Computed values

Within GGA-PBE, CaTiO2S (P4/mmm) is found to have an effective mass of electrons of 0.46 m0.
HfZrCN (R3m) (+2% biaxial strain in the (0001) plane) was studied in GGA-PBE, where its DOS near E_F (about ±0.2 eV) equals 0.249 states/eV per atom, its average electron speed at the Fermi level equals 8.181 10⁵ m/s, its strain energy equals 15.47 meV atom⁻¹ and its mean in-plane stress σ_∥ (positive = tensile) equals 9.727 GPa.
ordered In₀.₅Ga₀.₅As₀.₇₅Sb₀.₂₅ (R3m) (-1.5% uniaxial strain along [0001]) was studied in GFN1-xTB (tight binding), where its strain energy equals 1.459 meV atom⁻¹ and its uniaxial tensile stress (negative in compression) equals -1.142 GPa.
Within r²SCAN, HfO2 (P42/nmc) (+1.6% uniaxial strain along [100], other dimensions held) is found to have a ⟨d_NN⟩ of 2.064 Å, a shortest O–neighbor distance in the first coordination shell of 2.059 Å and a longest O bond length in the first coordination shell of 2.074 Å.
Ru2RhNi (Pmmm) was studied in WC, where its E_form equals 0.12 eV/atom.
Within GGA-PBE, InGa₂P₂As (Imm2) is found to have a frequency of the lowest Γ-point optical mode (negative values denote imaginary frequencies) of 62.25 cm⁻¹.
Within optB88-vdW, AgInAsCl (I212121) (+2% biaxial strain in the (001) plane, other dimensions held) is found to have a strain energy of 4.633 meV atom⁻¹ and a mean in-plane stress σ_∥ (positive = tensile) of 1.236 GPa.
Within GGA-PBE, Zn2InAl3O8 (R-3m) is found to have an effective mass of electrons of 0.31 m0.
Within PBE+D3(BJ), InGe₂TaTe₈ (Cm) is found to have a DOS near E_F (about ±0.4 eV) of 0.330 states/eV per atom.
Within GFN1-xTB (tight binding), ordered AlP₀.₈As₀.₂ (Imm2) (-2% uniaxial strain along [100]) is found to have a strain energy of 2.743 meV atom⁻¹ and a uniaxial tensile stress (negative in compression) of -2.082 GPa.
Within SevenNet-l3i5 (machine-learned potential), Co₄MgGe (P6̄m2) is found to have an elastic tensor component C44 of 29.02 GPa, a Poisson's ratio from the Hill-averaged bulk and shear moduli of 0.336, a polycrystalline P-wave velocity of 5.365 km s⁻¹, a shear sound speed (polycrystalline) of 2.666 km s⁻¹ and a Debye characteristic temperature from elastic data of 388.7 K.
SbGaNP (Pm) (-0.75% uniaxial strain along [001]) was studied in PBE+D3(BJ), where its DOS near E_F (about ±0.2 eV) equals 0.111 states/eV per atom.
ordered Mg₀.₅Cd₀.₅S₀.₇₅Se₀.₂₅ (Cmmm) was studied in GGA-PBE, where its frequency of the lowest Γ-point optical mode (negative values denote imaginary frequencies) equals 15.95 cm⁻¹.
Within rev-vdW-DF2, SnPtS₄ (P3̄m1) is found to have a harmonic mean of the directional hole effective masses of 1.530 m0, a polycrystalline shear modulus in the Voigt-Reuss-Hill approximation of 27.38 GPa, a Young's modulus (Voigt–Reuss–Hill average) of 67.89 GPa, an elastic tensor component C11 of 158.5 GPa and an elastic tensor component C12 of 45.19 GPa.
MgHg₃Zn₂S₆ (P3m1) was studied in PET-MAD-S 1.6 (machine-learned potential), where its elastic tensor component C44 equals 16.86 GPa, its Poisson's ratio from the Hill-averaged bulk and shear moduli equals 0.359, its polycrystalline P-wave velocity equals 3.901 km s⁻¹, its shear sound speed (polycrystalline) equals 1.830 km s⁻¹ and its Debye characteristic temperature from elastic data equals 214.9 K.
Within GLLB-SC, HfPtS₄ (P2/m) (+1.6% biaxial strain in the (001) plane, other dimensions held) is found to have a harmonic mean of the directional hole effective masses of 0.597 m0.
TiSiC₂ (Pm) was studied in PET-OMat-S (machine-learned potential), where its bulk modulus equals 176 GPa.
Within GGA-PBEsol, SrPbSn2Se6 (P4/mmm) is found to have a DOS near E_F (about ±0.2 eV) of 0.423 states/eV per atom.
Ga3AlN4 (P-43m) (+1% biaxial strain in the (110) plane) was studied in GFN1-xTB (tight binding), where its cell volume per atom equals 12.9 Å³ per atom.
Within MACE-MPA-0 (machine-learned potential), platinum digermanide (Cmce) is found to have an E_form of -0.30 eV/atom.
Within r²SCAN, Ta2O5 (Cm) (+3% shear strain between [100] and [010]) is found to have an effective mass of electrons of 2.29 m0.
B₆PN₅ (P31m) was studied in PBE0, where its theoretical electronic band gap equals 5.49 eV.
KVAl₁₀O₁₇ (Cm) was studied in r²SCAN, where its maximum local spin moment equals 1.840 μ_B.
Within r2SCAN+rVV10, ordered SnS₀.₂₅Se₀.₅Te₀.₂₅ (Cm) (remark: doubtful: it includes the strain energy of another functional's geometry) is found to have an E_form of -0.40 eV/atom.
ordered Hf₀.₅Zr₀.₂₅Ti₀.₂₅S₀.₅Se₁.₅ (Cm) (-1.5% biaxial strain in the (100) plane) was studied in r2SCAN+D3(BJ), where its strain energy equals 5.601 meV atom⁻¹ and its mean in-plane stress σ_∥ (positive = tensile) equals -2.360 GPa.
L12 Ni₃Au was studied in WC, where its E_form equals 0.14 eV/atom.
RbLaF₄ (R3̄m) was studied in LDA (remark: doubtful), where its harmonic mean of the directional hole effective masses equals 3.508 m0.
Within CHGNet 0.3.0 (machine-learned potential), perovskite lanthanum scandate is found to have a cell volume per atom of 13.6 Å³ per atom. Experimentally, it has a volume of 13.31 Å³/atom (diffraction).
Within HSE06@PBE, Y₃GeN₃O₂ (Fmm2) (+1.5% biaxial strain in the (001) plane, other dimensions held) is found to have a theoretical E_g^dir of 3.747 eV.
Within GGA-PBE, Ta2W3MoN6 (P3m1) (+2% biaxial strain in the (11-20) plane) is found to have a DOS near E_F (about ±0.4 eV) of 0.632 states/eV per atom, a strain energy of 11.48 meV atom⁻¹ and a mean in-plane stress σ_∥ (positive = tensile) of 7.927 GPa.
Within GGA-PBEsol, HfNb₄N₅ (Immm) (at 15 GPa) is found to have a longest Hf bond length in the first coordination shell of 2.154 Å and a ΔV/V_0 of -4.209 %.
RuMnO4 (C2/m) was studied in PBE+U, where its maximum local spin moment equals 4.500 μ_B.